Calculated properties

S4SnTi in P-3m1, (0001) biaxial strain, ε∥ = +2.4%, ε⊥ = 0 by LDA (remark: doubtful: the gap is so narrow that the bands may be crossed or inverted) => calculated VBM–CBM gap 0.06 eV
Zn2SSe in P3m1, +1.5% uniaxial strain along [11-20], other dimensions held by HSE06@PBE => calculated VBM–CBM gap 2.31 eV
Ga3PAsSb in Imm2 by BLYP => calculated VBM–CBM gap 0.00 eV
Al3As2P in P3m1 by GW (G0W0 from PBE) => calculated VBM–CBM gap 2.00 eV
ordered AuCl0.5Br0.5 in Amm2 by LDA => calculated VBM–CBM gap 0.00 eV
ordered Sn0.2Si0.3Ge0.5 in I-4m2, +3% equibiaxial strain in (100) by PBE => calculated VBM–CBM gap 0.00 eV
Hg6SSe4Te in P3m1 by PBE => calculated VBM–CBM gap 0.00 eV
CaSi2 in I4/mmm by PBEsol => calculated VBM–CBM gap 0.00 eV [experiment: CaSi2 (3-layer polytype, R-3m): band gap = 0 eV (metallic, no gap)]
rock-salt ILi by PBE => calculated VBM–CBM gap 4.26 eV [experiment: band gap = 5.9 eV]
C7Mo2W5 in Cm by PBE => calculated VBM–CBM gap 0.00 eV
Cd2HgS2Se in P3m1, (0001) biaxial strain, ε∥ = -2.4%, ε⊥ = 0 by HSE06 => calculated VBM–CBM gap 1.24 eV
Li2TaNbO6 in R3, -0.75% uniaxial strain along [0001] by HSE06@PBE => calculated VBM–CBM gap 5.47 eV
LuGaO3 in C2/m by HSE06@PBE => calculated VBM–CBM gap 4.60 eV
Cr2Se3 in R-3 by SCAN (remark: doubtful: so small a gap may close between the k-points) => calculated VBM–CBM gap 0.08 eV
AlGe2TaO6 in P4/mmm, at 20 GPa by LDA => calculated VBM–CBM gap 1.21 eV
GePt2SiTi2 in R3m, -1% equibiaxial strain in (11-20) by PBE0 => calculated VBM–CBM gap 2.32 eV